Calculated properties

compound	space group	system	theory	remark	result	experimental value
VO2	-	thin (100)-oriented layer, slab thickness of about 9 Å	AM05	-	electronic density of states near the Fermi level (within about 0.2 eV) 0.429 states/eV per atom; spin polarisation near the Fermi level 89.96 %; largest local spin magnetic moment μ_spin 1.333 μB	-
Sn2Ge6S3Se5	Pm	-	rev-vdW-DF2	-	lattice parameter along the a axis 8.656 Å; b 3.916 Å; c 11.18 Å; density 5.103 g cm⁻³; avg. NN distance r_NN 2.549 Å; conventional unit-cell parameter β 90.07 °	-
SnSiO4	C2221	(110) surface, 15.3 Å film	GGA-PBEsol	-	electron affinity 5.77 eV	-
Ag2GeS3	Cmc21	(010) surface, 10.4 Å film	HSE	-	theoretical minimum direct energy gap 2.072 eV	bulk Ag2GeS3 (Cmc21): smallest direct gap 2.13 eV (powder, UV-vis diffuse reflectance)
RuNi2AgAl4	P4/mmm	neutral Ni-on-Ag antisite, 32-atom cell, from the pure elements	optB88-vdW	doubtful: it includes the strain energy of another functional's geometry	E_f -2.10 eV	-
MgCd3Te4	R3m	-	GGA-PBEsol	-	atomic volume 34.0 A^3/atom	-
ordered Hf0.5Zr0.5Se2	C2/m	two-dimensional (2D) nanosheet, 1-layer-thick film	r2SCAN+rVV10	-	hole conductivity effective mass (directional harmonic mean) 0.196 m_e	-
Zn5SeTe4	R3m	(11-20) surface, 4.2 Å film	GGA-PBEsol	-	ionization potential 5.44 eV	-
MoPO5	P4/n	Ge substituting for P, 1 in 4	r²SCAN	-	theoretical widest band gap in the vicinity of the Fermi level 2.265 eV; theoretical HOMO-LUMO gap 0.000 eV	-
PdCu4Al4Sn	Cm	neutral Al antisite on the Cu site (Al_{Cu}) (next to 4 Al, 3 Cu, 1 Pd and 2 Sn), relative to the pure elements, supercell of 30 atoms	PET-MAD-S 1.6 (machine-learned potential)	-	E_f 0.60 eV	-
NiSi2	I4/mcm	(100) surface, 5.5 Å film	SevenNet-l3i5 (machine-learned potential)	-	surface energy σ 1.19 J/m²	-
orthorhombic NiGe	-	-	r²SCAN	-	atomic volume 13.3 A^3/atom	volume 13.40 Å³/atom (diffraction)
Hg	P6/mmm	neutral vacancy (Va_{Hg}) (11-fold site), relative to the pure elements, supercell of 27 atoms	GGA-PBEsol	-	E_f 0.17 eV	-
ordered Si0.5Ge0.25Sn0.25	R3m	Ge-site Sb (Sb_{Ge}), 25% Sb doping, -2.4% biaxial strain in the (0001) plane	GGA-PBEsol	-	lattice parameter along the a axis 3.966 Å; c 20.62 Å; ⟨d_NN⟩ (dopant site, 4-fold coordination) 2.792 Å; relative change in volume per atom 1.231 %	-
PbCdTe2(11-20) slab	R-3m	8.8 Å thick film	GGA-PBEsol	-	avg. NN distance r_NN 2.863 Å; height difference between the highest and lowest nuclei in the film 7.417 Å; smallest interatomic separation 2.793 Å	-
ordered Al0.25In0.75Se	P1	two-dimensional (2D) nanosheet, 2 layers thick	DFT-LDA	-	theoretical minimum direct energy gap 1.642 eV	-
NaYS2(11-20) slab	R-3m	8.0 Å thick film	BLYP	-	ionization potential 4.53 eV	-
Ga4AlB3N4As4	P3m1	-	r2SCAN+rVV10	doubtful: it includes the strain energy of another functional's geometry	energy of mixing ΔE_mix (reference states: GaAlNAs and GaBNAs, both in space group P3m1) 49.54 meV per atom	-
PrRu3C2	P6/mmm	-	r²SCAN	-	magnetic moment per atom 0.35 μ_B/atom	-
MoReS2Te2	Imm2	Cl substituting for S (next to 2 Mo and 1 Re), 1 in 8	r²SCAN	-	lattice parameter along the a axis 7.085 Å; b 7.329 Å; c 10.23 Å; ⟨d_NN⟩ (dopant site, 3-fold coordination) 2.398 Å; relative change in volume per atom -0.264 %	-
ZrTi	C2/m	-	MACE-MPA-0 (machine-learned potential)	-	atomic volume 20.3 A^3/atom	-
GaNbS2Se2	Pm	two-dimensional (2D) nanosheet, 2 layers thick	GGA-PBE	doubtful	vacuum work function 5.38 eV	-
ordered MgS0.5Se0.25Te0.25	P3m1	neutral F interstitial defect (F_{i}), 32-site supercell	r2SCAN+D3(BJ)	doubtful: the moment doesn't fit the electron count, so bands are partly filled on this k-mesh	M_tot per cell 0.556 μB; largest local spin magnetic moment μ_spin 0.142 μB	-
α-quartz SiO2	P3121	(0001) surface, 9.1 Å film	GGA-PBEsol	-	electron affinity 4.69 eV	SiO2 (phase not stated): electron affinity 0.9 eV